Benchmark for CaCo2Si2 (I4/mmm)

Lattice constant c
- calculated, PBEsol: 9.812 Å
- calculated, r²SCAN: 9.881 Å
- measured: 9.918 Å (X-ray diffraction)
- measured: 9.92 Å

Lattice constant a
- calculated, PBEsol: 3.845 Å
- calculated, r²SCAN: 3.866 Å
- measured: 3.916 Å (X-ray diffraction)
- measured: 3.92 Å